- monoclinic ordered W₀.₅Mo₀.₅Se₂ (Cc, No. 9): HSE06@PBE calculated smallest direct gap 1.439 eV [experimental value: W0.5Mo0.5Se2 (alloy, P63/mmc): smallest direct gap = 1.56 eV (optical absorption at room temperature)]
- Pt4Se7Te (Cm), sheet, 1 layer: PBE+D3(BJ) (remark: doubtful) ionization potential 4.9 eV
- monoclinic BiSbTe₃ (P2₁/m, No. 11), two-dimensional (2D) nanosheet, 1 monolayer: PET-MAD-S 1.6+D3(BJ) (machine-learned potential) cleavage energy 0.3 J/m2
- tetragonal HfTiGe₂O₈ (I-4m2, No. 119): WC calculated band gap 2.9 eV